crystal & space group & case & observed & theory & remark & result \\
\hline
Hf2N2O & P-3m1, trigonal & - & - & LDA & doubtful: it includes the strain energy of another functional's geometry & formation energy -2.41 eV per atom \\
Ga2Ge2Te5 & Cm, monoclinic & - & - & PET-OMat-S (machine-learned potential) & - & lowest optical phonon at the zone centre (negative if imaginary) -73.59 cm⁻¹ \\
ZrSiS (zirconium silicon sulfide) & P4/nmm, tetragonal & +1% biaxial strain parallel to (001) & - & revPBE & - & lowest optical phonon at the zone centre (negative if imaginary) 125.9 cm⁻¹ \\
NaYbS2 & R-3m & -1% uniaxial strain along [0001] & unstrained NaYbS2 (R-3m): volume = 21.68 Å³/atom (293 K, diffraction) & r²SCAN & - & volume 21.5 Å³ per atom \\
PdSe (palladium(II) selenide) & F-43m, cubic & - & - & optB86b-vdW & - & density of states within about 0.2 eV of the Fermi level 0.876 states/eV per atom; mean Fermi velocity 6.400 10⁵ m/s \\
YBi (yttrium bismuthide) & Fm-3m, cubic & using the YSb cell parameters & - & GGA-PBEsol & - & mean distance to the nearest neighbour 3.058 Å; mean distance from the Bi site to its 6 nearest neighbours 3.058 Å \\
Rh2SnV & I4/mmm, tetragonal & +0.5% biaxial strain parallel to (001) & - & GGA-PBEsol & - & density of states within about 0.2 eV of the Fermi level 0.835 states/eV per atom; mean Fermi velocity 2.237 10⁵ m/s; spin polarisation near the Fermi level 69.05 %; largest spin moment on one atom 1.073 μB; energy relative to the unstrained cell 0.628 meV/atom; mean in-plane stress, positive in tension 1.403 GPa \\
Ge2O3Sn & I4/mmm, tetragonal & - & - & SevenNet-0 (machine-learned potential) & without LO-TO splitting & highest zone-center phonon 584 cm⁻¹ \\
ordered W0.5Mo0.5S2 & - & nanosheet & - & LDA & - & electron affinity 4.17 eV \\
ordered Hf0.5Ti0.5NbN2 & P2/m, monoclinic & (001)-plane biaxial strain: +1.5%, cell clamped out of plane & - & GGA-PBEsol & - & computed band gap 0.00 eV \\
BCErMn & P41, tetragonal & - & - & GGA-PBE & - & lattice constant a 3.773 Å; lattice constant c 14.69 Å \\
Al5CuIr & P-6m2, hexagonal & +3% biaxial strain parallel to (0001) & - & GGA-PBE & - & density of states within about 0.4 eV of the Fermi level 0.401 states/eV per atom; mean in-plane stress, positive in tension 3.136 GPa \\
CuPt-ordered In0.5Ga0.5Sb & R3m, rhombohedral & - & - & GGA-PBE & - & volume 33.3 Å³ per atom \\
ordered Hf0.25Zr0.75O2 & Amm2, orthorhombic & (001)-plane biaxial strain: -3%, cell clamped out of plane & - & HSE06@PBE & - & computed smallest direct gap 6.466 eV \\
CaHgC2O6 & R-3 & - & - & SevenNet-0 (machine-learned potential) & - & elastic constant C44 12.61 GPa; Poisson's ratio (Hill average) 0.413; longitudinal speed of sound in a polycrystal 4.502 km/s; transverse speed of sound in a polycrystal 1.734 km/s; elastic Debye temperature 250.3 K \\
O6ScTi2Y & R32, rhombohedral & under 4.5 GPa pressure & - & GGA-PBE & - & density of states within about 0.2 eV of the Fermi level 0.392 states/eV per atom; spin polarisation near the Fermi level 80.63 %; largest spin moment on one atom 0.723 μB \\